First-principles data

In experiments on NbN (Fm-3m), the volume is 10.47 Å³/atom (diffraction). Within PBEsol, NbN [#109] is found to have a volume of 11 Å³/atom.

ordered In0.25Ga0.5Al0.25P [#111] was studied in GFN1-xTB (tight binding), where its volume equals 23 Å³/atom.